Computed values

Q: What does r2SCAN give for Zr32N43 in P-1 (remark: the magnetic order is undecided)?
A: The largest atomic magnetic moment is 0.61 Bohr magnetons, the Js is 0.01 T and the FM stabilisation energy against the most favourable competing order is 0.0 meV per magnetic atom.

Q: What does r2SCAN give for tetragonal Fe7Co4Ga in P4/mmm (remark: the magnetic order is undecided)?
A: The largest atomic magnetic moment is 3.08 Bohr magnetons, the Js is 0.00 T, the abs(P(EF)) is 0.00 % and the FM stabilisation energy against the most favourable competing order is -2 meV per magnetic atom.

Task: estimate the r2SCAN+rVV10 result for α-nickel(II) molybdate.
Answer: largest atomic magnetic moment 1.62 Bohr magnetons, Js 0.00 T and FM stabilisation energy against the most favourable competing order -1 meV per magnetic atom
When it is measured, the ordered moment is 1.62 μB (for Ni, 1.5 K, neutron powder diffraction).

Q: What does r2SCAN give for LaNi2Pt3 in P6/mmm (remark: the magnetic order is undecided)?
A: The largest atomic magnetic moment is 0.39 Bohr magnetons, the Js is 0.00 T, the abs(P(EF)) is 0.00 % and the FM stabilisation energy against the most favourable competing order is -2 meV per magnetic atom.

Task: estimate the r2SCAN result for cubic Ta3VC4 in Pm-3m.
Answer: largest atomic magnetic moment 1.30 Bohr magnetons, Js 0.00 T, abs(P(EF)) 0.00 % and FM stabilisation energy against the most favourable competing order -174 meV per magnetic atom

Q: What does r2SCAN give for Ti4Sb3Te in P63/mmc?
A: The largest atomic magnetic moment is 0.90 Bohr magnetons, the Js is 0.00 T, the abs(P(EF)) is 0.00 % and the FM stabilisation energy against the most favourable competing order is -42 meV per magnetic atom.

Q: What does LAK give for monoclinic Ba8Ca8Mg7SiP16 in Pm (remark: the magnetic order is undecided)?
A: The largest atomic magnetic moment is 0.14 Bohr magnetons and the Js is 0.01 T.

Q: What does r2SCAN give for tetragonal Ba3Mo2O7 in I4/mmm?
A: The largest atomic magnetic moment is 0.85 Bohr magnetons and the Js is 0.00 T.

Task: estimate the r2SCAN+rVV10 result for trigonal AcO in P3m1 (remark: the magnetic order is undecided).
Answer: largest atomic magnetic moment 0.12 Bohr magnetons, Js 0.02 T and abs(P(EF)) 19 %

Task: estimate the HSE06 result for monoclinic Cu3Mn2TaO6 in C2/m.
Answer: largest atomic magnetic moment 4.28 Bohr magnetons, Js 0.00 T and FM stabilisation energy against the most favourable competing order -15 meV per magnetic atom

Q: What does r2SCAN give for Sr3Ru8O16 in P-1 (remark: the magnetic order is undecided)?
A: The largest atomic magnetic moment is 0.31 Bohr magnetons, the Js is 0.06 T, the abs(P(EF)) is 78 % and the FM stabilisation energy against the most favourable competing order is -2 meV per magnetic atom.

Q: What does r2SCAN+U give for monoclinic Al3VO6 in C2/m?
A: The largest atomic magnetic moment is 1.51 Bohr magnetons, the Js is 0.00 T and the FM stabilisation energy against the most favourable competing order is -39 meV per magnetic atom.

Q: What does r2SCAN give for cubic iridium(VI) oxide in Im-3?
A: The largest atomic magnetic moment is 0.56 Bohr magnetons, the Js is 0.41 T, the abs(P(EF)) is 4 % and the FM stabilisation energy against the most favourable competing order is 23 meV per magnetic atom.

Q: What does r2SCAN+U give for orthorhombic Mg24Zn4CrV3O32 in Fmmm?
A: The largest atomic magnetic moment is 3.12 Bohr magnetons, the Js is 0.00 T and the FM stabilisation energy against the most favourable competing order is -52 meV per magnetic atom.

Task: estimate the r2SCAN result for orthorhombic MnNi2 in Immm.
Answer: largest atomic magnetic moment 3.50 Bohr magnetons, Js 0.00 T and abs(P(EF)) 0.00 %

Q: What does r2SCAN give for Ti6PdGe in Pm-3 (remark: the magnetic order is undecided)?
A: The largest atomic magnetic moment is 0.06 Bohr magnetons, the Js is 0.05 T, the abs(P(EF)) is 14 % and the FM stabilisation energy against the most favourable competing order is 1 meV per magnetic atom.